Rb4Hf5O12 (rubidium hafnium oxide) in #148; r2SCAN+rVV10; magnetization M: 0.0 μB per atom
TiTaGeSi3 in #5; r2SCAN; magnetization M: 0.0 μB per atom
Pt4GeAs7 in #146; r2SCAN; magnetization M: 0.0 μB per atom
Ca3Ni2 intermetallic in #148; r2SCAN; magnetization M: 0.0 μB per atom
RbPdGa4Ge2 (rubidium palladium gallium germanide) in #123; r2SCAN+rVV10; magnetization M: 0.0 μB per atom
RbZr3Ir3Pt2AlAs3 in #160; r2SCAN; magnetization M: 0.0 μB per atom
V2O5·H2O in #1; r2SCAN+D4; magnetization M: 0.0 μB per atom
Cu3VO4 (copper vanadium oxide) in #121; PBE0; magnetization M: 0.0 μB per atom
Cs18O4Te3 in P21/m; r2SCAN+rVV10 (remark: the magnetic order is undecided); magnetization M: 0.1 μB per atom
Bi16Te23 (bismuth telluride) in #164; r2SCAN+rVV10; magnetization M: 0.0 μB per atom
LiZn2AlS4 (lithium zinc aluminum sulfide) in #31; r2SCAN; magnetization M: 0.0 μB per atom
BeAlO2(OH) in #160; r2SCAN+rVV10; magnetization M: 0.0 μB per atom
Li3(CO3)(OH) in #2; HSE06+D3; magnetization M: 0.0 μB per atom
La4Ir11 intermetallic in #164; r2SCAN; magnetization M: 0.0 μB per atom
V2O5 (vanadium oxide) in #62; r2SCAN+U+rVV10; magnetization M: 0.0 μB per atom
Cs3GeO2F3 in I4cm; HSE06; magnetization M: 0.0 μB per atom
Be2SiS2Cl4 in #72; r2SCAN; magnetization M: 0.0 μB per atom
CaMg2F6 (calcium magnesium fluoride) in #12; r2SCAN0; magnetization M: 0.0 μB per atom
SrCu2Si2 (strontium copper silicide) in #139; PBEsol; magnetization M: 0.0 μB per atom
BaSr3Te2Se2 in #129; r2SCAN+rVV10; magnetization M: 0.0 μB per atom
Ba7Ru8O32 (barium ruthenium oxide) in #1; r2SCAN (remark: the magnetic order is undecided); magnetization M: 0.1 μB per atom
TiPt8 intermetallic in #139; r2SCAN; magnetization M: 0.0 μB per atom
NiGe(OH)6 in #148; r2SCAN+U (remark: the magnetic order is undecided); magnetization M: 0.0 μB per atom
ScSbO4 in #109; r2SCAN; magnetization M: 0.0 μB per atom
Li2Mg2GeTe in #166; r2SCAN+rVV10; magnetization M: 0.0 μB per atom
Gd2CrSiO8 in #82; r2SCAN; magnetization M: 0.0 μB per atom
Cs2ScCuP2 (cesium scandium copper phosphide) in #115; r2SCAN+rVV10; magnetization M: 0.0 μB per atom
Ti2BeGe3Te in #129; r2SCAN; magnetization M: 0.0 μB per atom
Sc2Th3N6 in R-3c; r2SCAN; magnetization M: 0.0 μB per atom
CoNi intermetallic in #166; r2SCAN; magnetization M: 1.3 μB per atom; vs lab value: CoNi (alloy, Fm-3m): saturation moment per atom = 1.235 μB (magnetic induction)
Mn4SiB4 in #71; r2SCAN (remark: the magnetic order is undecided); magnetization M: 0.0 μB per atom
RbKBeSiSe4 in #22; r2SCAN+rVV10; magnetization M: 0.0 μB per atom